LuBO3 (P63/m), (10-11) surface by DFT-r2SCAN => E_surf 1.27 J/m²
IrScTe3 (Pca21) by DFT-r2SCAN => magnetic moment per atom 0.00 Bohr magnetons per atom
Co2CaO4 (P2/m) by DFT-HSE06 => computed lowest direct bandgap 3.96 eV
AuAg3Sb4Te4 (Pc) by r2SCAN+rVV10 => atomic volume 27.9 Å^3/atom
IrAlSi6 (R-3m), (11-20) surface by DFT-r2SCAN => E_surf 1.42 J/m²
Al2Si7C7N2 (Cmc21) by DFT-HSE06 => computed lowest direct bandgap 3.82 eV
Hf2Nb9Tc (Pmma) by DFT-r2SCAN => computed band gap E_g 0.00 eV
LaInB2O6 (R-3) by DFT-r2SCAN => ΔH_f -2.79 eV/atom
TlSe-type TlInS2 (I4/mcm) by DFT-HSE06 => computed lowest direct bandgap 1.40 eV; vs measured: TlInS2 (monoclinic layered, C2/c): smallest direct gap 2.28 eV (300 K, optical measurements)
SnSO4 (Pnma) by DFT-r2SCAN => bulk modulus K 17 GPa
ordered Cs2Te1.5S1.5 (P21), (11-1) facet by r2SCAN+rVV10 => E_surf 0.26 J/m²
C17H50Br (P1) by DFT-r2SCAN => lowest plasma energy ħω_p over all polarisations 0.01 eV, intermediate principal plasma energy normalized to the largest 0.01, flat-surface solar absorptance 83 %, light transmittance τ_v of a layer of thickness 10 nm under daylight illumination 97 %, plasmonic quality factor −ε_1/ε_2 at 633 nm 0.00, reflectance (633 nm) 21 %
WTa2LuDyCaN6 (C2221), temperature: 300 by DFT-r2SCAN => lattice thermal conductivity along the most conductive direction at 300 K (BTE, r2SCAN) 28.74 W/m·K, isotopically pure average lattice thermal conductivity at 300 K (r2SCAN, BTE) 26.88 W/m·K, r2SCAN BTE 4ph share of heat-carrying phonon scattering at T = 300 K 4.5 %, phonon MFP at 50% of cumulative κ_L at 300 K from the Boltzmann transport equation with r2SCAN 112.0 nm, κ_lat along the a axis at 300 K from the phonon Boltzmann equation in r2SCAN 27.61 W/m·K, lattice thermal conductivity along the b axis at 300 K (BTE, r2SCAN) 28.74 W/m·K
Mo3Ir (Pm-3n) by DFT-PBEsol => bulk modulus K 306 GPa
ordered Tl2Hg0.5Zn2.5Te4 (C2), temperature: 300 by Boltzmann equation in r2SCAN => directionally averaged lattice thermal conductivity κ_L at 300 K from the r2SCAN phonon BTE 0.36 W/m·K, r2SCAN BTE phonon thermal conductivity κ_ph in the direction of poorest heat conduction at 300 K 0.32 W/m·K, max-to-min anisotropy ratio of the phonon thermal conductivity at 300 K from r²SCAN BTE calculations 1.35, mean fractional phonon linewidth ⟨Γ/ω⟩ at T = 300 K from r²SCAN 6.6 %, r2SCAN coherence fraction κ_C/(κ_P + κ_C) at 300 K 41 %
tetragonal Mo5Si3 (I4/mcm), (411) surface by DFT-r2SCAN => work function φ 4.35 eV
SnHg2S2Br2 (P21/c) by r2SCAN+rVV10 => atomic volume 27.8 Å^3/atom
Mo2MgO7 (P21/c) by r2SCAN+U => ΔH_f -2.19 eV/atom
Al19Ga5Fe7 (R-3), (10-10) facet, no spin by DFT-r2SCAN (remark: perhaps lowered by a distortion) => E_surf 1.57 J/m²
In6Se7 (P21/m) by r2SCAN+rVV10 => bulk modulus K 42 GPa
GaNi3Te2 (P63/mmc) by r2SCAN+rVV10 => atomic volume 16.3 Å^3/atom
Be31ZnO32 (P-43m) by DFT-r2SCAN => rigidity modulus 156 GPa, tensile modulus 380 GPa
CuTcSc2 (Fm-3m), spin-orbit: if heavy by DFT-r2SCAN => r2SCAN resistivity of a square wire of width 8 nm at 300 K, including any spin-orbit correction 23.2 micro-ohm cm
tellurantimony (Sb2Te3) by perturbation theory (r2SCAN) => ε_∞ used in AMSET 35.7